With HSE06, we obtain for perovskite calcium zirconium sulfide a theoretical least direct gap of 2.03 eV.
Calculations on GdBi2O4F in P4/mmm, tetragonal with r2SCAN yield a theoretical least direct gap of 1.49 eV.
Calculations on lithium aluminum selenide (LiAlSe2) in I-42d, tetragonal with HSEsol yield a theoretical least direct gap of 3.82 eV, a density of 3.49 g/cm³ and an energy above competing phases of -75 meV/atom. As measured, LiAlSe2 (Pna21) has a band gap of 3.6 eV (powder, optical band gap).
With HSE06, we obtain for cesium tetrabromocadmate (Cs2CdBr4) in Ama2, orthorhombic a theoretical least direct gap of 4.73 eV.
Calculations on Be2PO2F5 in Cm, monoclinic with PBE yield a theoretical least direct gap of 6.78 eV.
Calculations on PbBiSe2I in R3m, rhombohedral with rev-vdW-DF2 yield a theoretical least direct gap of 0.98 eV.
With HSE06, we obtain for BaSrP2Se6 in Pc, monoclinic a theoretical least direct gap of 3.19 eV.
Calculations on T2-MgAl2C2 with HSE06 yield a theoretical least direct gap of 3.84 eV.